Simulation summary

With M06, we obtain for Al₄P₃As (P3m1) a theoretical band gap E_g of 3.14 eV.

With DFT-PBEsol, we obtain for Gd3AlC (Pm-3m) (-1.2% biaxial strain in the (001) plane) a theoretical band gap E_g of 0.00 eV.

With DFT-HSE06, we obtain for iron bismuth arsenide (Fe₄BiAs) (Imma) a theoretical band gap E_g of 0.00 eV.

Calculations on MgZnO2 (Pmmn) (+1% biaxial strain in the (100) plane) with DFT-r2SCAN yield a theoretical band gap E_g of 3.03 eV. Experimentally, MgZnO2 (alloy, P63mc) has a band gap of 4.5 eV (film).

Calculations on the Au-Pd compound AuPd (Pmmn) with DFT-HSE06 yield a theoretical band gap E_g of 0.00 eV.

Calculations on baddeleyite-type titanium dioxide (P2₁/c) (under biaxial strain of -1.5% in the (001) plane) with optB88-vdW yield a theoretical band gap E_g of 2.23 eV. Measurements on unstrained TiO2 (phase not stated) find a band gap of 3.2 eV.

With DFT-HSE06, we obtain for rock-salt CaO (Fm-3m) a theoretical band gap E_g of 5.31 eV. In the lab, CaO (Fm-3m) shows a band gap of 6.9 eV (rocksalt).

Calculations on Ga₆AlP₃As₄ (R3m) with DFT-HSE06 yield a theoretical band gap E_g of 1.80 eV.

Calculations on Sr4SiGeO8 (F222) (+0.75% shear strain between [100] and [001]) with DFT-HSE06 yield a theoretical band gap E_g of 5.35 eV.

Calculations on tantalum tungsten molybdenum arsenide (TaW₂MoAs₄) (Amm2) with optB88-vdW yield a theoretical band gap E_g of 0.00 eV.

With DD-r2SCANH, we obtain for CsKAgSb (P21/m) (-1.2% biaxial strain in the (001) plane) a theoretical band gap E_g of 2.00 eV.

With DFT-HSE06, we obtain for the Nb-Zn compound Nb₂Zn (I4/mmm) a theoretical band gap E_g of 0.00 eV.

With WC, we obtain for calcium magnesium antimonide (CaMg₅Sb₄) (P-3m1) (in the CaMg₅As₄ lattice) a theoretical band gap E_g of 0.32 eV.

Calculations on CoB (Pnma) (-0.8% biaxial strain in the (001) plane) with DFT (LDA) yield a theoretical band gap E_g of 0.00 eV. Experiment gives unstrained CoB (Pnma) a band gap of 0 eV (a metal, no gap).

Calculations on lutetium copper selenide (LuCuSe₂) (Pnma) with TPSSh yield a theoretical band gap E_g of 1.99 eV.

With DFT-PBEsol, we obtain for γ-germanium nitride (Fd-3m) a theoretical band gap E_g of 2.12 eV.